At the r2SCAN meta-GGA level, elpasolite Rb$_2$NaGaF$_6$ shows a volume of 14.7 Å³ per atom.

According to DD-r²SCANH with spin-orbit coupling, phenacite-type lithium tungstate has a theoretical band gap of 9.10 eV. As measured, it has an optical gap of 4.1 eV (direct-transition Tauc fit, Kubelka-Munk Tauc plot).

According to r2SCAN meta-GGA, V$_4$C$_3$N [Pm$\bar{3}$m] has a formation energy of -0.70 eV per atom.

At the r²SCAN+rVV10 level, NaErSe$_2$ [R$\bar{3}$m] shows a formation energy of -1.99 eV per atom.

According to r²SCAN+rVV10, Na(HF)$_2$F·H$_2$O [C2] has a theoretical least direct gap of 6.60 eV.

According to DFT (PBEsol), Li$_2$Fe$_4$S$_7$ [P1] has a density of 3.20 g/cm³.

According to r2SCAN meta-GGA, Nd$_2$ZnAl [Fm$\bar{3}$m] has a bulk modulus of 56 GPa.

According to the RPA on formation and cohesion (on PBEsol's orbitals), YPtGe [P-6m2] has a formation energy by the RPA of -1.15 eV per atom.

At the r²SCAN+rVV10 level, Mn$_4$Br$_7$Cl$_3$ [Cm] shows a density of 4.08 g/cm³, an energy above competing phases of 15 meV/atom, a cohesive energy of 3.19 eV/atom and a states at Fermi level of 0.13 per eV per atom.

According to r²SCAN linear response, BaFe2Se3 [Amm2] has a magnon bandwidth by linear response of 310 meV, a Curie-Weiss temperature by linear response of 186 K, a magnon speed by linear response of 42.9 km/s and a mean-field Néel temperature by linear response of 1345 K. Measurements on BaFe2Se3 (Pnma) find a highest magnon energy of 198 meV (the centre of the highest band, at 5 K, by inelastic neutron scattering, on a powder).

At the r2SCAN meta-GGA level, LiMoO$_2$ [C2/c] shows a largest atomic moment of 0.93 μB, a magnetisation of 0.00 T and a lead of parallel spins over the best other order of -629 meV per magnetic atom.

At the r2SCAN meta-GGA level, Rb$_3$Co$_4$F$_{12}$ [P4/mmm] shows a net magnetic moment of 0.00 μB per atom.

At the r2SCAN meta-GGA level, AgAl$_4$BS$_8$ [F$\bar{4}$3m] shows a net magnetic moment of 0.00 μB per atom.

At the r²SCAN+rVV10 level, TlAgTeCl$_6$ [P312] shows a volume of 30.3 Å³ per atom.

At the r2SCAN meta-GGA level, HfFeIr2 [P4/mmm] (no spin) shows a density of 17.69 g/cm³, a cohesive energy of 6.71 eV/atom and a states at Fermi level of 1.39 per eV per atom.

At the HSE06 hybrid DFT level, barium titanium sulfide [Cm] shows a theoretical band gap of 0.89 eV. When BaTiS3 (hexagonal room-temperature phase, P63cm) is measured, the band gap is 0.3 eV (300 K, scanning tunnelling spectroscopy).

According to r²SCAN+U, lithium cobalt silicate [I$\bar{4}$] has a density of 3.33 g/cm³.

According to DFT-LDA, Cu$_2$MgO$_4$ [I4$_1$/a] has a net magnetic moment of 0.00 μB per atom.

At the HSE06 hybrid DFT level, Sn$_2$SbSe$_2$I$_3$ [Cmc2$_1$] shows a theoretical least direct gap of 1.39 eV.

At the r²SCAN+rVV10 level, HfTe [R$\bar{3}$m] shows a density of 9.47 g/cm³, a cohesive energy of 4.95 eV/atom and a states at Fermi level of 0.71 per eV per atom.

At the r²SCAN+rVV10 level, Ba$_2$PtTe [Fm$\bar{3}$m] shows a formation energy of -1.28 eV per atom.

According to r2SCAN meta-GGA, Ba$_2$TaO$_3$N [I4mm] has an electronic permittivity by r2SCAN of 4.83.

At the HSE06 hybrid DFT level, CsK$_2$Ag$_3$Sb$_2$ [R$\bar{3}$m] shows a volume of 33.8 Å³ per atom.

At the r2SCAN meta-GGA level, Li9NSe3 [Pm-3m] shows a net magnetic moment of 0.00 μB per atom.